Computed values

Crystal & Space group & System & Functional & Remark & Computed E$_{gap}$ [eV] & experiment \\
\hline
CsCaCO$_3$F & P$\bar{6}$m2 & fixed CsPbCO$_3$F cell & EV93 & - & 4.6 & - \\
Zn3Ag & P-6m2 & - & WC & - & 0.0 & Ag0.25Zn0.75 (alloy, P63/mmc): band gap = 0 eV (a metal, no gap) \\
scandium orthoniobate (ScNbO$_4$) & C2/m & - & HSE06 hybrid DFT & - & 4.9 & ScNbO4 (monoclinic wolframite-type, P2/c): band gap = 4.8 eV (powder, UV-vis diffuse reflectance) \\
NaAlAsH & P63mc & +2% uniaxial strain along [11-20], other dimensions held & DD-PBE0 & - & 2.8 & - \\
Pt$_2$AuIn & P4/mmm & - & optB86b-vdW & - & 0.0 & - \\
hafnium nitride bromide (HfNBr) & Pmmn & - & MN12-SX & - & 3.4 & - \\
TaAlSeCl4 & C2 & - & DD-r2SCANH & - & 1.9 & - \\
BaRu$_2$AsP & I4mm & - & PBEsol+DMFT & - & 0.0 & - \\
silyl bromide (SiH$_3$Br) & Cmc2$_1$ & external pressure of 1 GPa & PBE0 & - & 6.7 & - \\
Mg$_2$Y$_3$Ag & P4/mmm & - & HSE06 hybrid DFT & - & 0.0 & - \\
GeH3Cl & Cmc21 & at 3 GPa & GW (G0W0@HSE06) & - & 7.6 & - \\
rock-salt strontia & Fm$\bar{3}$m & - & DD-r2SCANH & - & 6.1 & band gap = 5.7 eV \\
BiSb$_3$SeTe$_5$ & Pm & - & r2SCAN+D3(BJ) & - & 0.3 & - \\
FeRu$_3$ & C2/m & - & HSE06 hybrid DFT & not the ground state & 0.0 & - \\
boron monoselenide (BSe) & P$\bar{3}$m1 & - & GW (G0W0@HSE06) & - & 3.3 & - \\
CaZn$_5$P$_4$ & P$\bar{3}$m1 & - & HSE06 hybrid DFT & doubtful & 0.4 & - \\